Simulation summary

Ti5Ge3C (P63/mcm, no. 193) / r²SCAN / resistivity ρ_a at T = 300 K 96 μΩ cm / ρ_c(300 K) 52 μΩ cm
BaAuSn3 (I4mm, no. 107) / PBEsol + spin-orbit coupling / resistivity ρ_a at T = 300 K 15 μΩ cm / ρ_c(300 K) 77 μΩ cm
SrAuIn3 (I4mm, no. 107) / PBEsol + spin-orbit coupling / resistivity ρ_a at T = 300 K 15 μΩ cm / ρ_c(300 K) 19 μΩ cm
ordered Ta0.5Nb0.5Pt (Cmmm, no. 65) / PBEsol + spin-orbit coupling / resistivity ρ_a at T = 300 K 11 μΩ cm / 300 K resistivity in the b direction 11 μΩ cm / ρ_c(300 K) 10 μΩ cm
tetragonal Pt2Si / r²SCAN / resistivity ρ_a at T = 300 K 4.7 μΩ cm / ρ_c(300 K) 3.5 μΩ cm [measured: Pt2Si (I4/mmm): resistivity 35.2 μΩ cm (film, 295 K, four-point probe)]
LaPdIn2 (Cmcm, no. 63) / r²SCAN / resistivity ρ_a at T = 300 K 78 μΩ cm / 300 K resistivity in the b direction 72 μΩ cm / ρ_c(300 K) 86 μΩ cm
Zr2CN (R-3m, no. 166) / r²SCAN / resistivity ρ_a at T = 300 K 12 μΩ cm / ρ_c(300 K) 13 μΩ cm
Y2HfN3 (P-3m1) / PBEsol + spin-orbit coupling / resistivity ρ_a at T = 300 K 13 μΩ cm / ρ_c(300 K) 16 μΩ cm
NiAs-type IrSn / r²SCAN / resistivity ρ_a at T = 300 K 8.0 μΩ cm / ρ_c(300 K) 18 μΩ cm
Ti4NiZn (P4/mmm, no. 123) / r²SCAN / resistivity ρ_a at T = 300 K 38 μΩ cm / ρ_c(300 K) 78 μΩ cm
MgNiGe (Pnma) / r²SCAN / resistivity ρ_a at T = 300 K 32 μΩ cm / 300 K resistivity in the b direction 13 μΩ cm / ρ_c(300 K) 17 μΩ cm
alpha-Ta2C / r²SCAN / resistivity ρ_a at T = 300 K 15 μΩ cm / ρ_c(300 K) 12 μΩ cm [measured: resistivity 49 μΩ cm (293 K)]
Ho2AlSi2 (Immm) / r²SCAN / resistivity ρ_a at T = 300 K 29 μΩ cm / 300 K resistivity in the b direction 16 μΩ cm / ρ_c(300 K) 39 μΩ cm
MoB-type WB / PBEsol + spin-orbit coupling / resistivity ρ_a at T = 300 K 15 μΩ cm / ρ_c(300 K) 21 μΩ cm [measured: WB (β, orthorhombic Bf CrB-type, Cmcm): resistivity 25 μΩ cm]
Tm2Ni2Sn (P4/mbm, no. 127) / r²SCAN / resistivity ρ_a at T = 300 K 37 μΩ cm / ρ_c(300 K) 16 μΩ cm
Sc3P2 (Pnma, no. 62) / r²SCAN / resistivity ρ_a at T = 300 K 120 μΩ cm / 300 K resistivity in the b direction 34 μΩ cm / ρ_c(300 K) 130 μΩ cm
Hf4AlAs (I422, no. 97) / PBEsol + spin-orbit coupling / resistivity ρ_a at T = 300 K 39 μΩ cm / ρ_c(300 K) 25 μΩ cm
Er2MgGe2 (P4/mbm, no. 127) / r²SCAN / resistivity ρ_a at T = 300 K 40 μΩ cm / ρ_c(300 K) 23 μΩ cm
PrB2C2 (P4/mbm, no. 127) / r²SCAN / resistivity ρ_a at T = 300 K 15 μΩ cm / ρ_c(300 K) 18 μΩ cm
Mn3Sn2 (Pnma, no. 62) / PBEsol / resistivity ρ_a at T = 300 K 74 μΩ cm / 300 K resistivity in the b direction 200 μΩ cm / ρ_c(300 K) 200 μΩ cm
Hf2SnC MAX phase / PBEsol + spin-orbit coupling / resistivity ρ_a at T = 300 K 13 μΩ cm / ρ_c(300 K) 29 μΩ cm
ThRhSn (P-62m, no. 189) / PBEsol + spin-orbit coupling / resistivity ρ_a at T = 300 K 69 μΩ cm / ρ_c(300 K) 27 μΩ cm
Sc5Bi4Se (I4/mmm, no. 139) / r²SCAN / resistivity ρ_a at T = 300 K 52 μΩ cm / ρ_c(300 K) 86 μΩ cm
eta-TiNi3 (P63/mmc, no. 194) / r²SCAN / resistivity ρ_a at T = 300 K 25 μΩ cm / ρ_c(300 K) 20 μΩ cm
LaCo2As2 (I4/mmm, no. 139) / PBEsol / resistivity ρ_a at T = 300 K 43 μΩ cm / ρ_c(300 K) 18 μΩ cm
shandite Rh3Tl2S2 / r²SCAN / resistivity ρ_a at T = 300 K 100 μΩ cm / ρ_c(300 K) 75 μΩ cm
Sr2CuGa7 (P-4m2, no. 115) / r²SCAN / resistivity ρ_a at T = 300 K 25 μΩ cm / ρ_c(300 K) 72 μΩ cm
CoPdP (P4/nmm, no. 129) / r²SCAN / resistivity ρ_a at T = 300 K 25 μΩ cm / ρ_c(300 K) 22 μΩ cm
Mg2IrAg2 (I4/mmm, no. 139) / PBEsol + spin-orbit coupling / resistivity ρ_a at T = 300 K 7.9 μΩ cm / ρ_c(300 K) 8.1 μΩ cm
HfRh4Zn2Al (P4/mmm, no. 123) / PBEsol + spin-orbit coupling / resistivity ρ_a at T = 300 K 8.9 μΩ cm / ρ_c(300 K) 7.6 μΩ cm
ScZnSn (P63/mmc) / PBEsol + spin-orbit coupling / resistivity ρ_a at T = 300 K 21 μΩ cm / ρ_c(300 K) 26 μΩ cm
ScHfN2 (P4/mmm) / PBEsol + spin-orbit coupling / resistivity ρ_a at T = 300 K 9.6 μΩ cm / ρ_c(300 K) 8.9 μΩ cm